First-principles data

1. K3SbO4 [I-43m, #217]: PBEsol mean atomic volume 19 Å³/atom
2. Ga4As3Sb [Pmm2, #25]: PBEsol lowest optical-branch frequency at the BZ center (negative for an imaginary mode) 55.92 1/cm
3. InN [P6_3/mmc, #194]: PET-OMAD-S (machine-learned potential) mean atomic volume 13 Å³/atom; vs measured: InN (P63mc): volume = 15.39 Å³/atom (diffraction)
4. HfSrO3 [R3m, #160]: vdW-DF-cx+U (remark: doubtful) mean atomic volume 14 Å³/atom
5. Si7C4Ge3 [R3m], at 3 GPa: rev-vdW-DF2 volumetric strain -2.945 %
6. Ge2As2Te5 [P-3m1, #164], under uniaxial strain of +1.5% in the [11-20] direction: HSE06@PBE (remark: doubtful: the k-points may have missed a band edge, or a crossing of bands) computed direct band gap 0.595 eV
7. Ru2Co [P-3m1, #164]: r2SCAN D(E) averaged from about 0.2 eV below to about 0.2 eV above EF 1.190 states/eV per atom, average Fermi velocity 4.395 10⁵ m/s, spin polarisation in the vicinity of the Fermi level -21.42 %, largest atomic spin magnetic moment 1.847 μB
8. InCaAs [P6_3/mmc, #194]: PBEsol formation energy per atom -0.5 eV per atom
9. Cr2ZnS4 [Fd-3m, #227], fixed CdCr2S4 cell: r2SCAN conduction-band effective mass 0.31 m_e
10. Li2O [Pn-3m, #224]: HSEsol computed direct band gap 4.636 eV
11. Pt7VSi5Ge3 [Pm, #6]: PBEsol mean atomic volume 15 Å³/atom
12. Ga2FeS4, freestanding sheet: rSCAN (remark: not the ground state) largest atomic spin magnetic moment 3.399 μB